[GGA-PBE] K3S2O (P3), (0001) in-plane biaxial strain of +1.6%: volume = 27.8 Å³/atom
[r²SCAN] hcp Ir (P63/mmc): volume = 14.4 Å³/atom [expt.: Ir (Fm-3m): volume 14.15 Å³/atom (diffraction)]
[PET-MAD-S 1.6 (machine-learned potential)] CuZr (Cm): volume = 17.4 Å³/atom
[MACE-MPA-0 (machine-learned potential)] Cu4Mg4AsP3 (P-43m): volume = 16.7 Å³/atom
[EAM (force field)] WMo (Cmmm), +4.5% biaxial strain in the (010) plane: volume = 16.6 Å³/atom
[MACE-MPA-0+D3(BJ) (machine-learned potential)] BAl5N6 (R32): volume = 9.5 Å³/atom
[rev-vdW-DF2] AuGaNI (R3m): volume = 21.2 Å³/atom
[r²SCAN] NbVN2 (Pmm2), (001) in-plane biaxial strain of +0.8%: volume = 9.8 Å³/atom
[GGA-PBEsol] CaCdAsBr (P-6m2): volume = 29.9 Å³/atom
[GFN1-xTB (tight binding)] AlB7N8 (Imm2) (remark: doubtful: it relaxed to a cell whose proportions differ from the given one's by over 8%): volume = 10.8 Å³/atom
[EAM (force field)] PdNi (R-3m): volume = 13.2 Å³/atom
[GGA-PBEsol] Hf2Ag (I4/mmm), (001) in-plane biaxial strain of -1.5%: volume = 19.7 Å³/atom
[PET-OMAD-S (machine-learned potential)] GeSi7 (Cmm2), at 1.5 GPa: volume = 21.1 Å³/atom
[r²SCAN] CeRu2Si2 (I4/mmm), -1% biaxial strain in the (001) plane: volume = 16.7 Å³/atom [expt.: unstrained CeRu2Si2 (I4/mmm): volume 17.15 Å³/atom (diffraction)]
[SevenNet-0 (machine-learned potential)] Sc2GaAlO6 (P-6m2), (11-20) in-plane biaxial strain of -3.6%: volume = 10.6 Å³/atom
[SevenNet-0 (machine-learned potential)] CaSnMoO6 (P312): volume = 13.8 Å³/atom
[PET-OMat-S+D3(BJ) (machine-learned potential)] WMo3S4Se4 (P3m1), (0001) in-plane biaxial strain of -1.2%: volume = 18.3 Å³/atom
[GGA-PBEsol] NbWCo4 (F-43m), uniaxially strained by +3% along [001]: volume = 12.0 Å³/atom
[GGA-PBE] InAlSe3 (P63/mmc), pressurized to 6 GPa: volume = 23.0 Å³/atom
[PBE+D3(BJ)] GaAlNBi (Pmm2): volume = 19.6 Å³/atom
[LDA] In2GaNAs2 (Imm2), +0.8% biaxial strain in the (010) plane: volume = 21.2 Å³/atom
[optB88-vdW] 3R-MoSSe: volume = 19.6 Å³/atom
[GGA-PBE] ordered In0.5Ga0.5N (Cm): volume = 13.8 Å³/atom
[GGA-PBEsol] Rh2CuAl5 (Pm): volume = 14.0 Å³/atom